Compound, Symmetry, Case, Functional, Remark, Result, experimental value
KAcSeTe, R3m, -, DFT (PBEsol), -, hole mass (harmonic mean over directions) 0.521 m_e, -
Zr2Pt2PbSi, R3m, -, HLE17, -, hole mass (harmonic mean over directions) 0.484 m_e, -
BeCu2Br2Cl2, Fmm2, -, r2SCAN+D4, -, hole mass (harmonic mean over directions) 1.604 m_e, -
FrAgCu2Te2, C2/m, -, DFT (PBEsol), -, hole mass (harmonic mean over directions) 0.442 m_e; shear modulus (Hill average) 7.43 GPa; Young's modulus (Hill average) 19.31 GPa; highest zone-centre vibration of the computed cell 286.3 cm⁻¹; Poisson's ratio (Hill average) 0.300; longitudinal speed of sound in a polycrystal 2.155 km/s, -
SrCaMgAsP, Cmc2_1, -, DFT-LDA, -, hole mass (harmonic mean over directions) 0.329 m_e, -
MgZnCdSnSe4, I-4, -, DFT (PBEsol), -, hole mass (harmonic mean over directions) 0.975 m_e, -
CdZn4Se4Te, Imm2, -, mBEEF, -, hole mass (harmonic mean over directions) 0.582 m_e, -
BeCdSn2Sb4, I-4, -, r2SCAN meta-GGA, doubtful: the gap is so narrow that the bands may be inverted, hole mass (harmonic mean over directions) 0.066 m_e, -
Ba2OsBiO6, R-3, -, DFT (PBEsol), not the ground state; doubtful: the gap is so narrow that the bands may be inverted, hole mass (harmonic mean over directions) 1.879 m_e, -
CsGeH3, R3m, -, r2SCAN meta-GGA, -, hole mass (harmonic mean over directions) 0.478 m_e; shear modulus (Hill average) 3.49 GPa; Young's modulus (Hill average) 9.48 GPa; elastic constant C11 15.18 GPa; elastic constant C12 9.61 GPa, -
Y2TeH4, R-3m, -, r2SCAN-L, doubtful, hole mass (harmonic mean over directions) 0.451 m_e, -
MgGa2SnN4, Pmm2, -, mBJ, doubtful, hole mass (harmonic mean over directions) 1.412 m_e, -
KGeO6I, P312, -, optB86b-vdW, doubtful, hole mass (harmonic mean over directions) 5.320 m_e, -
CaMgSe2, R-3m, -, WC, -, hole mass (harmonic mean over directions) 0.387 m_e, -
KPbIrH6, P3m1, -, DFT (PBEsol), doubtful, hole mass (harmonic mean over directions) 1.312 m_e, -
Sr4SbBiO, I4mm, -, DFT (PBEsol), -, hole mass (harmonic mean over directions) 0.233 m_e; shear modulus (Hill average) 26.61 GPa; Young's modulus (Hill average) 65.33 GPa; elastic constant C11 85.76 GPa; elastic constant C12 22.92 GPa, -
Cs2AgAs, Cmcm, -, MGGAC, -, hole mass (harmonic mean over directions) 1.497 m_e, -
CsNa2YCl6, R3, -, TASK, doubtful, hole mass (harmonic mean over directions) 3.019 m_e, -
InSeO3F, P2_1/m, -, DFT-LDA, -, hole mass (harmonic mean over directions) 1.159 m_e, -
K2SeCl4, I4/mmm, -, WC, doubtful, hole mass (harmonic mean over directions) 5.176 m_e, -
Sr3CaS3O, P4/mmm, -, SG4, -, hole mass (harmonic mean over directions) 0.930 m_e; shear modulus (Hill average) 38.77 GPa; Young's modulus (Hill average) 95.24 GPa; highest zone-centre vibration of the computed cell 269.1 cm⁻¹; Poisson's ratio (Hill average) 0.228; longitudinal speed of sound in a polycrystal 5.517 km/s, -
Ba2SeH2, I4/mmm, -, TASK, doubtful, hole mass (harmonic mean over directions) 5.062 m_e, -
Cs2ZnGeTe4, I-42m, -, DFT (PBEsol), -, hole mass (harmonic mean over directions) 0.455 m_e; shear modulus (Hill average) 8.57 GPa; Young's modulus (Hill average) 22.23 GPa; elastic constant C11 29.94 GPa; elastic constant C12 11.83 GPa, -
BaAg2HfSe3S, P1, -, DFT (PBEsol), "doubtful: the cells may differ in a second way, such as a distortion that only some of them made, so their differences needn't come from the stated change", hole mass (harmonic mean over directions) 0.425 m_e; energy of mixing from BaAg2HfSe4 and BaAg2HfS4 in the I222 structure -2.279 meV/atom, -
Be2ZnHgSe4, I-4, -, mTASK, -, hole mass (harmonic mean over directions) 0.373 m_e, -
Sn2Si3Ge3, Pm, -, HSE06 hybrid DFT, -, hole mass (harmonic mean over directions) 0.128 m_e; shear modulus (Hill average) 50.06 GPa; Young's modulus (Hill average) 121.6 GPa; highest zone-centre vibration of the computed cell 401.3 cm⁻¹; energy of mixing from SnGe3 and SnSi3 in the Pmn21 structure 10.96 meV/atom; Poisson's ratio (Hill average) 0.214, -
CdSiSb2, I-42d, -, TASK, -, hole mass (harmonic mean over directions) 0.126 m_e, -
BaCaF2Br2, P4mm, -, MS1, doubtful, hole mass (harmonic mean over directions) 1.560 m_e, -
half-Heusler titanium cobalt antimonide, -, "(001) biaxial strain, ε∥ = +1.5%, ε⊥ = 0", DFT (PBEsol), -, "hole mass (harmonic mean over directions) 0.775 m_e; energy relative to the unstrained cell 7.885 meV/atom; mean in-plane stress, positive in tension 5.240 GPa", "unstrained TiCoSb (half-Heusler C1b, F-43m): hole mass = 0.59 m_e (single crystal, light holes, ARPES)"
Mg3O2Se, Immm, -, r2SCAN meta-GGA, doubtful, hole mass (harmonic mean over directions) 0.459 m_e, -
CuAlSnTe4, I-4, -, TASK, -, hole mass (harmonic mean over directions) 0.371 m_e, -
SnHgSeTe, P6_3mc, -, rVV10, doubtful: the gap is so narrow that the bands may be inverted, hole mass (harmonic mean over directions) 0.322 m_e, -